DFT results

RbAuS [Cmcm, orthorhombic], cell parameters taken from KAuS by evGW0@PBEsol -> calculated smallest direct gap 3.488 eV
K2SeI4 [I4/mmm, tetragonal], [001], [110] shear strain component = +2.25% by HSE06 -> calculated smallest direct gap 2.295 eV
ordered Al1.5In0.5S3 [R3, rhombohedral], cell parameters taken from Sc3InS6 by r2SCAN -> calculated smallest direct gap 1.638 eV
InGa3As4 [Pm] by GW (G0W0@r2SCAN) -> calculated smallest direct gap 0.849 eV; vs measured: In0.25Ga0.75As (alloy, F-43m): band gap = 1.18 eV (film, strained on GaAs, optical measurement)
ordered Ge0.25Si0.75 [P3m1, trigonal], at p = 8 GPa by B1WC -> calculated smallest direct gap 1.717 eV
ordered Ge0.75Si0.25 [P3m1, trigonal] by PBEsol (remark: doubtful: the gap is so narrow that the bands may be crossed or inverted) -> calculated smallest direct gap 0.061 eV
Cs2Al2As2S [C2/m], on the lattice of Cs2Al2P2S by TM -> calculated smallest direct gap 1.681 eV
InSe [C2/m], +1.5% biaxial strain in the (100) plane, other dimensions held by HSE06+D3 -> calculated smallest direct gap 2.118 eV; vs measured: unstrained InSe (rhombohedral, R3m): smallest direct gap = 1.35 eV
ordered In0.25Al0.75P0.75As0.25 [Pmm2, orthorhombic], at p = 1.5 GPa by rMGGAC (remark: doubtful: the run may have ended in a false, metastable or unconverged electronic or spin state) -> calculated smallest direct gap 2.158 eV
SnS2 [Fd-3m, cubic], [001], [110] shear strain component = +1.8% by HSE06 -> calculated smallest direct gap 2.161 eV; vs measured: unstrained SnS2 (CdI2 type (C6), P-3m1): smallest direct gap = 2.88 eV (direct transition, optical absorption)
MgCd2Zn2S5 [R3m] by r2SCAN -> calculated smallest direct gap 2.128 eV
Cd2ZnSeTe2 [I-4m2, tetragonal], [001], [100] shear strain component = +2.4% by B1WC (remark: doubtful: the k-mesh, or the interpolation on it, may be too coarse) -> calculated smallest direct gap 1.356 eV
TiSe2I2 [C2/m], on the lattice of ZrSe2I2 by DSH -> calculated smallest direct gap 2.310 eV
Rb2HgSe2 [I4/mmm] by sX-LDA -> calculated smallest direct gap 2.111 eV
ordered In0.75Al0.25P0.5As0.5 [R3m, rhombohedral], cell parameters taken from Ga3AlP2As2 by HSE06 -> calculated smallest direct gap 2.250 eV
Na3AlGa2O6 [C2/m, monoclinic] by PBEsol -> calculated smallest direct gap 3.872 eV
MgZn2O3 [I-4m2, tetragonal], at p = 15 GPa by M06-SX -> calculated smallest direct gap 3.792 eV; vs measured: MgZn2O3 (alloy, P63mc): band gap = 3.99 eV (film, optical transmission)
MgAl2O4 spinel [Fd-3m], -3% biaxial strain in the (110) plane by rMGGAC -> calculated smallest direct gap 6.678 eV
SrCaSn2O6 [Imm2] by HSE06 -> calculated smallest direct gap 3.802 eV
InAl3P2As2 [R3m], at 4 GPa by HSE06 -> calculated smallest direct gap 2.732 eV
wurtzite MgSe [P6_3mc, hexagonal], -1.2% biaxial strain parallel to (10-10) by GW (G0W0@r2SCAN) -> calculated smallest direct gap 4.515 eV; vs measured: unstrained MgSe (zinc blende, F-43m): band gap = 4.05 eV (300 K)
γ-CsPbI3 [Pnma, orthorhombic], -2.4% uniaxial deformation along [100], cell otherwise fixed by r2SCAN0 -> calculated smallest direct gap 4.183 eV
InGaTe3 [Cmc2_1, orthorhombic] by HSE06+D3(BJ) -> calculated smallest direct gap 1.098 eV
vacancy-ordered double perovskite Cs2HfBr6 [Fm-3m] by N12 -> calculated smallest direct gap 3.352 eV